Computed values

rev-vdW-DF2 run on CuInI4 (C2/m), at 2 GPa finished: mean atomic volume = 30.9 A^3/atom
PBEsol run on Ga2 Mg1 N4 Sn1 (#25) finished: mean atomic volume = 12.6 A^3/atom
LDA run on Ni2CuPb (Fm-3m) finished: mean atomic volume = 13.2 A^3/atom
PBEsol run on As1 Be1 Na1 (#194) finished: mean atomic volume = 18.5 A^3/atom [experiment: volume = 18.85 Å³/atom (diffraction)]
r2SCAN run on Co1 Ge1 V1 (#62), +1% biaxial strain in the (100) plane finished: mean atomic volume = 12.7 A^3/atom
PBEsol run on As4 Ge1 Hg2 Si1 (#39) finished: mean atomic volume = 24.8 A^3/atom
PBEsol run on As4 Mg1 Sn2 Zn1 (#42) finished: mean atomic volume = 26.2 A^3/atom
rVV10 run on C3 Se8 (#2), at 1 GPa finished: mean atomic volume = 22.6 A^3/atom
PET-OMat-S (machine-learned potential) run on CsUAuTe3 (Cmcm) finished: mean atomic volume = 36.9 A^3/atom
PBEsol run on Ni2 Si2 Ti1 W1 (#11), at 5 GPa finished: mean atomic volume = 12.3 A^3/atom
EAM (force field) run on PdNi7 (P-6m2) finished: mean atomic volume = 11.6 A^3/atom
r2SCAN run on Cs1 F4 Sb1 (#5) finished: mean atomic volume = 21.7 A^3/atom [experiment: Cs1 F4 Sb1 (Pbam): volume = 20.03 Å³/atom (diffraction)]